First-principles data

Cu4Zn4AsP3 (space group P-43m), +3% biaxial strain in the (001) plane, other dimensions held by DFT-LDA => density of states within about 0.4 eV of the Fermi level 0.102 states/eV per atom, mean in-plane stress, positive in tension 6.018 GPa
ordered InGa0.5Al0.5S3 (space group No. 187) by MACE-MPA-0 (machine-learned potential) => formation energy -0.62 eV per atom
PdCo (space group No. 166), -2.25% biaxial strain parallel to (0001), zero out-of-plane strain by AM05 (remark: not the ground state) => density of states within about 0.4 eV of the Fermi level 1.438 states/eV per atom, largest spin moment on one atom 1.873 μB [measured: unstrained PdCo (alloy, Fm-3m): ordered moment 2 μB (for Co, neutron diffuse scattering)]
CoAg2Cu (space group P-6m2) by GGA-PBEsol => net magnetic moment 0.44 μB per atom
As2SeTe2 (space group No. 160) by DFT-LDA (remark: doubtful: it includes the strain energy of another functional's geometry) => formation energy -0.05 eV per atom
Hf3Nb2N5 (space group No. 166), pressurized to 6 GPa by GGA-PBEsol => theoretical band gap 0.00 eV
ordered Si0.5Sn0.5 (space group No. 221) by GGA-PBE => formation energy 0.47 eV per atom
hcp Al (space group No. 194) by GGA-PBEsol => volume 16.4 Å³ per atom [measured: Al (Fm-3m): volume 16.60 Å³/atom (diffraction)]